First-principles data

Ba₂PdAu₃Zn₄ (space group P-4m2), mercury replacing gold (4-fold site), site fraction 1/12 by DFT-r2SCAN => near-Fermi-level density of states (DOS, window half-width ≈ 0.4 eV) 0.463 states/eV per atom
Zr3TiN4 (space group I4/mmm) by DFT-r2SCAN => atomic volume 11.5 Å³ per atom
Cd5B3O9F (space group Cm), neutral Cd vacancy (next to 2 F and 4 O), 36-atom cell by DFT-HSE06 => computed largest spacing between adjacent energy levels near the Fermi level 2.856 eV, computed occupied-unoccupied gap 0.084 eV, net μ_spin per cell 2 Bohr magnetons, maximum local spin moment 0.391 Bohr magnetons
KCeSe₄ (space group P4/nbm), (1 0 0) surface plane, film thickness 12.5 Å by DFT-HSE06 (remark: doubtful: it includes the strain energy of another functional's geometry) => γ_surf 0.46 J m⁻²
Ti₂NbSb (space group P4/mmm), (1 1 0) surface plane, film thickness 7.3 Å by DFT-r2SCAN => WF 4.21 eV
La₂Ni₃IrSn₄ (space group C222), lead replacing tin (site 2 of 3), site fraction 1/12 by DFT-PBEsol => near-Fermi-level density of states (DOS, window half-width ≈ 0.4 eV) 0.668 states/eV per atom
Cu3Au-type MgPt₃, (1 1 1) surface plane, film thickness 6.8 Å by DFT-PBEsol => computed band gap Eg 0.00 eV
Nb₄VC₅ (space group C2/m) by HSEsol => near-Fermi-level density of states (DOS, window half-width ≈ 0.2 eV) 0.301 states/eV per atom
Cr₂PdTe₆, neutral chromium vacancy in a sheet, simulation box of 36 atoms by DFT-HSE06 => WF 5.32 eV
Rb₂TcCl₂I₄ (space group C2/m), (1 1 0) surface plane, film thickness 18.3 Å by DFT-PBEsol => γ_surf 0.06 J m⁻²
In2AlSb3 (space group Cmc21), (100) surface, 8.9 Å film by DFT-r2SCAN => near-Fermi-level density of states (DOS, window half-width ≈ 0.2 eV) 0.341 states/eV per atom
Ga2TeSe (space group P2/m) by PET-MAD-S 1.6+D3(BJ) (machine-learned potential) => atomic volume 27.4 Å³ per atom
Y₈Si₃Te₄Se (space group R-3m) by rMS-RPBEl => near-Fermi-level density of states (DOS, window half-width ≈ 0.4 eV) 0.276 states/eV per atom
LaYRuCu, (110)-oriented film, approximately 7 Å thick, with Ni on the outermost Cu sites by DFT-r2SCAN => WF 3.18 eV
LaLuAl₂O₆ (space group P4/mmm) by HISS => hole effective mass mh* harmonically averaged over directions 0.782 m0
rhombohedral BiAlO₃ (space group R3c), palladium replacing aluminum, site fraction 1/8 by DFT-r2SCAN => substitution energy 8.23 eV
Be7FeCu8 (space group Cmmm), middle pair by DFT-PBEsol => near-Fermi-level density of states (DOS, window half-width ≈ 0.4 eV) 0.391 states/eV per atom, spin polarization near the Fermi level -34.09 %, net μ_spin per cell 4.067 Bohr magnetons, maximum local spin moment 2.164 Bohr magnetons
ScHfIr₂ (space group Cmmm) by DFT-HSE06 => near-Fermi-level density of states (DOS, window half-width ≈ 0.4 eV) 0.313 states/eV per atom
Te (space group C2) by optB88-vdW => atomic volume 34.7 Å³ per atom [measured: Te (P3221): volume = 33.77 Å³/atom (diffraction)]
GaAl₆P₄As₃ (space group R3m), neutral arsenic vacancy (site 2 of 3), simulation box of 42 atoms by DFT-PBEsol (remark: doubtful: the moment doesn't fit the electron count, so bands are partly filled on this k-mesh) => net μ_spin per cell 0.753 Bohr magnetons, maximum local spin moment 0.085 Bohr magnetons
Hg₃Zn₂Se₅ (space group Cm), neutral zinc vacancy (site 2 of 2), simulation box of 30 atoms by DFT-HSE06 => computed largest spacing between adjacent energy levels near the Fermi level 0.803 eV, computed occupied-unoccupied gap 0.000 eV
In₆PSb₅ (space group C2/m) by SG4 (remark: doubtful: it includes the strain energy of another functional's geometry) => E_form 0.03 eV per atom
Ti₃Co₄Al (space group P4/mmm), lead replacing aluminum, site fraction 1/4 by vdW-DF => near-Fermi-level density of states (DOS, window half-width ≈ 0.4 eV) 0.857 states/eV per atom, spin polarization near the Fermi level 19.44 %, net μ_spin per cell 12.24 Bohr magnetons, maximum local spin moment 0.825 Bohr magnetons
NbMoO4 (space group I-4m2), neutral O vacancy (next to 2 Mo and 1 Nb), 30-atom cell, from the pure elements by DFT-HSE06 (remark: doubtful: it includes the strain energy of another functional's geometry) => E_form 4.67 eV
Y₄Si₅Ge (space group C2/m) by mBEEF => near-Fermi-level density of states (DOS, window half-width ≈ 0.4 eV) 0.295 states/eV per atom
YAlO₃ (space group Pnma), barium replacing yttrium, site fraction 1/8 by TASK => net μ_spin per cell 0.997 Bohr magnetons, maximum local spin moment 0.177 Bohr magnetons
SrBi₂SnO₆ (space group R3), neutral bismuth vacancy (site 1 of 2), simulation box of 30 atoms by rSCAN (remark: doubtful) => net μ_spin per cell 1 Bohr magnetons
Sc₃Se (space group Pnma), neutral interstitial scandium, simulation box of 32 atoms by HISS => near-Fermi-level density of states (DOS, window half-width ≈ 0.4 eV) 0.562 states/eV per atom
In₄SiGeS₁₀ (space group P1) by DFT-r2SCAN => atomic volume 28.0 Å³ per atom
chalcopyrite CuBS₂ by DFT-HSE06 => computed largest spacing between adjacent energy levels near the Fermi level 2.788 eV, computed occupied-unoccupied gap 2.788 eV [measured: optical gap = 3.61 eV (at an unstated temperature, by diffuse reflectance, on a powder)]
Ti₂Ge (space group P4/nmm), (0 0 1) surface plane, film thickness 14.2 Å by HSEsol (remark: doubtful: it includes the strain energy of another functional's geometry) => γ_surf 1.65 J m⁻²
NbAuAl (space group P63/mmc), (11-20) surface, 6.6 Å film by DFT-r2SCAN => γ_surf 1.71 J m⁻²